Computed values

formula & symmetry & system & method & computed VBM–CBM gap [eV] & experimental value \\
\hline
ZrTiO4 & P-4m2 & at 2 GPa & RPBE & 2.4 & ZrTiO4 (alloy, Pbcn) at ambient pressure: band gap 3.65 eV (diffuse reflectance at room temperature) \\
ordered In₀.₅Al₀.₅N & P3m1, no. 156 & +2% biaxial strain in the (0001) plane & GW (G0W0 from PBE) & 1.7 & In0.5Al0.5N (alloy, wurtzite, P63mc): optical gap 2.56 eV (film, sputtered on sapphire, degenerate n-type 10^20-10^21 cm-3, Burstein-Moss shifted) \\
Na2O & Pn-3m & - & GGA-PBE & 0.7 & - \\
ordered W₀.₇₅Mo₀.₂₅Se₂ & Pmm2, no. 25 & - & GW (G0W0 from PBEsol) & 1.3 & - \\
Sr₂SBr₂ & Ibam, no. 72 & on the lattice of Sr2SI2 & GLLB-SC & 5.6 & - \\
GST-124 (GeSb₂Te₄) & - & atomically thin sheet & GGA-PBE & 0.7 & - \\
Zn₆SSe₂Te₃ & P3m1, no. 156 & - & PBE0 & 2.2 & - \\
NaH₂P₃O₉ & P1̄, no. 2 & - & HSE06@PBE & 7.8 & - \\
niobium monophosphide (NbP) & P6₃/mmc, no. 194 & - & rSCAN & 0.0 & NbP (I41md): band gap 0 eV (a metal, no gap) \\
ordered Cd₀.₅Zn₀.₅O & P4̄m2, no. 115 & +1% biaxial strain in the (100) plane & r²SCAN & 0.3 & - \\
NaBi2 & Fd-3m & - & AM05+SOC & 0.0 & - \\
VPd₃Ni₂SiGe₂ & Pm, no. 6 & +2.4% biaxial strain in the (001) plane, other dimensions held & revPBE & 0.0 & - \\